| crystal | space group | system | functional | remark | result | measured |
|---|---|---|---|---|---|---|
| Mg2Hg4Se4TeS | Cm | - | PET-OMat-S (machine-learned potential) | - | Hill shear modulus 14.47 GPa; polycrystalline Young's modulus (Hill) 38.89 GPa; Poisson's ratio (Voigt–Reuss–Hill average) 0.344; v$_L$ (polycrystal) 3.141 km/s; speed of sound (shear waves, polycrystal) 1.533 km/s; Debye temperature Θ$_D$ from the average sound velocity 165.3 K | - |
| Zn4Cd6SeSTe8 | P1, no. 1 | +0.5% biaxial strain in the (001) plane | DFT-PBEsol | - | atomic volume 30.1 Å^3/atom | - |
| cubic VNa$_3$Te$_4$ | I$\bar{4}$3m | - | r2SCAN+D3(BJ)-ATM | - | atomic volume 30.0 Å^3/atom | - |
| Hf4Si2GeZn | P-6m2 | - | mBEEF | - | density of electronic states g(E) within roughly 0.2 eV on either side of the Fermi level 0.513 states/eV per atom | - |
| tetragonal FeCuSr$_2$O$_3$Se | P4/nmm | - | vdW-DF-C09 | - | density of electronic states g(E) within roughly 0.4 eV on either side of the Fermi level 0.374 states/eV per atom; spin polarization near the Fermi level -64.07 %; maximum local spin moment 3.497 μ_B | ordered moment = 4.07 μB (for Fe, 1.5 K, neutron powder diffraction) |
| NbMoSe4 | P-3m1 | -3% uniaxial strain along [11-20], other dimensions held | DFT (LDA) | - | density of electronic states g(E) within roughly 0.4 eV on either side of the Fermi level 0.410 states/eV per atom | - |
| tetragonal AuCuK$_2$Cl$_6$ | I4/mmm | - | SevenNet-0 (machine-learned potential) | - | E$_f$ -1.11 eV/atom | - |
| Ba2UP2O10 | C2/m | +0.75% biaxial strain in the (100) plane | DD-PBE0 | - | calculated bandgap 6.26 eV | - |
| tetragonal Sr$_2$OTe | P4/nmm | at 4 GPa | GW (G0W0@PBEsol) | - | calculated bandgap 2.95 eV | - |
| cubic Ti$_3$Ge | Pm$\bar{3}$n | - | DFT-PBEsol | - | E$_f$ -0.47 eV/atom | - |
| orthorhombic BaSrCa2Zn2N4 | Amm2, No. 38 | - | DFT (r2SCAN) | - | calculated bandgap 0.85 eV | - |
| AuAlSnSe4 | I-4 | - | PET-MAD-S 1.6 (machine-learned potential) | - | Hill shear modulus 5.11 GPa; polycrystalline Young's modulus (Hill) 14.58 GPa; elastic constant C$_{11}$ 45.66 GPa; elastic constant C$_{12}$ 21.56 GPa; elastic constant C$_{13}$ 28.82 GPa; elastic constant C$_{33}$ 51.90 GPa | - |
| C10H14O4Pt | P-1 | -1.6% biaxial strain in the (001) plane | DD-RSH-CAM | - | calculated bandgap 5.45 eV | - |
| monoclinic C$_3$H$_6$WN$_2$O$_6$ | P2$_1$/m | - | r2SCAN+rVV10 | - | volumetric mass density 3.144 g/cm³; mean nearest-neighbour distance 1.227 Å; a 7.263 Å; lattice parameter b 6.671 Å; lattice constant c 8.356 Å; conventional unit cell angle β 114.1 degrees | - |
| orthorhombic In$_5$As$_3$S$_3$ | Pmm2 | +3.6% biaxial strain in the (010) plane, other dimensions held | PET-MAD-S 1.6 (machine-learned potential) | - | strain energy 19.03 meV atom⁻¹; average in-plane normal stress (+ tensile, − compressive) 2.802 GPa | - |
| monoclinic In$_2$CaSiO$_6$ | Cc | -3.6% biaxial strain in the (001) plane, other dimensions held | DFT (LDA) | - | calculated smallest direct gap 2.436 eV | - |
| tetragonal Ag$_3$Mg$_4$ | I4/mmm | - | DFT-PBEsol | - | atomic volume 18.3 Å^3/atom | - |
| orthorhombic Ir$_3$Ru$_2$NiBa$_3$As$_6$ | F222 | +2.4% biaxial strain in the (100) plane | DFT-PBEsol | - | density of electronic states g(E) within roughly 0.4 eV on either side of the Fermi level 0.608 states/eV per atom; strain energy 11.61 meV atom⁻¹; average in-plane normal stress (+ tensile, − compressive) 3.530 GPa | - |
| Sc2Ga4AlInO12 | C2, no. 5 | -1% uniaxial strain along [100] | DFT (r2SCAN) | - | effective mass of electrons 0.36 m_e | - |
| hexagonal GaInLa$_4$N$_2$ | P$\bar{6}$m2 | on the lattice of Sc4InGaN2 | DFT-PBEsol | - | density of electronic states g(E) within roughly 0.2 eV on either side of the Fermi level 0.742 states/eV per atom; Hill shear modulus 17.56 GPa; polycrystalline Young's modulus (Hill) 51.19 GPa; elastic constant C$_{11}$ 203.7 GPa; elastic constant C$_{12}$ 188.6 GPa; elastic constant C$_{13}$ 238.7 GPa | - |
| tetragonal Ag$_5$ZrMg$_4$ | P4/mmm | - | LAK | - | reflectance R at λ = 589 nm 55.65 %; refractive index at 589 nm 2.382; extinction coefficient k at 589 nm 3.169; refractive index at 193 nm 0.847; extinction coefficient k at 193 nm 1.476 | - |
| trigonal PbSr$_5$Se$_6$ | P$\bar{3}$1m | - | MS2 | - | atomic volume 30.9 Å^3/atom | - |
| Hf8Zn | I4/mmm | at 1 GPa | DFT-PBEsol | - | density of electronic states g(E) within roughly 0.2 eV on either side of the Fermi level 1.023 states/eV per atom | - |
| C3H3N7S3 | P-1 | at 1.5 GPa | PBEsol+D3 | doubtful | effective mass of electrons 1.16 m_e | - |